formula, symmetry, case, experimental value, theory, remark, result
Ag₂InGaSSe₃, P1, -, -, HSE06, -, calculated smallest direct gap 1.340 eV
ZnGeSe₂, P3m1, -, -, r2SCAN+rVV10, -, calculated smallest direct gap 1.591 eV
Ag₂Au₂SeS, Pm, -, -, GW (G₀W₀@r2SCAN), -, calculated band gap 1.4 eV
SrAuBi, I4₁md, -, SrAuBi (P63/mmc): volume 28.80 Å³/atom (diffraction), r2SCAN, -, volume 31 Å³ per atom
Cu₂ZnZrSe₄, I-42m, [001]–[100] shear strain: +4.5%, -, WC, -, calculated smallest direct gap 0.795 eV
Zn6SSe4Te, P3m1, -, -, r2SCAN, -, hole mass (harmonic mean over directions) 0.329 m_e
Na₂CaSnSTe₃, Cm, "(100) biaxial strain, ε = +3%", -, r2SCAN, -, lattice constant b 9.843 Å; lattice constant c 8.260 Å; density 3.352 g/cm³; mean distance to the nearest neighbour 2.685 Å; shortest distance from S to its first shell of neighbours 2.446 Å; longest distance from S to its first shell of neighbours 2.784 Å
Ag2H6As2IBr, Pm, -, -, AM05, doubtful, hole mass (harmonic mean over directions) 1.170 m_e
RbZnP, P6₃/mmc, -, -, HSE06, -, lowest optical phonon at the zone centre (negative if imaginary) 54.21 cm⁻¹
VAlO₃, R-3, -, -, r2SCAN, -, lattice constant a 4.873 Å; lattice constant c 13.54 Å; density 4.504 g/cm³; mean distance to the nearest neighbour 1.882 Å
Pb2BiSbSe5, Cm, on the lattice of Sn2BiSbSe5, -, PET-MAD-S 1.6 (machine-learned potential), without LO-TO splitting, highest zone-center phonon frequency 172 cm⁻¹
Sr₂Sc, I4/mmm, -, -, HSE06, doubtful, density of states within about 0.2 eV of the Fermi level 1.155 states/eV per atom
Cs₄IrO₄, C2/m, -, -, r2SCANh, -, largest spin moment on one atom 1.401 μB
La2CrMoO8, C2, "+3% uniaxial strain along [001], other dimensions held", -, PBEsol, -, "largest spin moment on one atom 1.427 μB; energy relative to the unstrained cell 5.390 meV/atom; uniaxial stress, positive in tension 4.171 GPa"
Mg6Hf2ZrIn3, C2/m, at 6 GPa, -, LDA, -, density of states within about 0.4 eV of the Fermi level 0.434 states/eV per atom
CaAgMgSi₂, I-4m2, at the lattice parameters of CaAgZnSi₂, -, PBEsol, without LO-TO splitting, highest zone-center phonon frequency 527 cm⁻¹
LiZrCu₄, F-43m, -, -, r2SCAN+rVV10, -, volume 14 Å³ per atom
K₃PSe₃S, Cm, -, -, PBEsol, doubtful, hole mass (harmonic mean over directions) 1.987 m_e
CsInSe₂, C2/c, -, CsInSe2 (phase not stated): band gap 2.81 eV, HSE06, doubtful: it relaxed to a cell whose proportions differ from the given one's by over 8%, calculated band gap 3.0 eV
zinc-blende MgSe, F-43m, "(001) biaxial strain, ε = +3%", "unstrained MgSe (zincblende, F-43m): band gap 4.0 eV", LDA, -, calculated smallest direct gap 2.361 eV
Al₂P, C2/m, -, -, BEEF-vdW, -, volume 17 Å³ per atom
Pb₆S₅, C2/m, "+2% (001) biaxial strain, out-of-plane dimension fixed", -, mBEEF, -, density of states within about 0.4 eV of the Fermi level 0.133 states/eV per atom
Sc2InN3, Immm, -, -, PBEsol, without LO-TO splitting, highest zone-center phonon frequency 547 cm⁻¹
ScCuAl₂, C2/m, -, -, r2SCAN, -, density of states within about 0.4 eV of the Fermi level 0.481 states/eV per atom; highest zone-centre vibration of the computed cell 376.8 cm⁻¹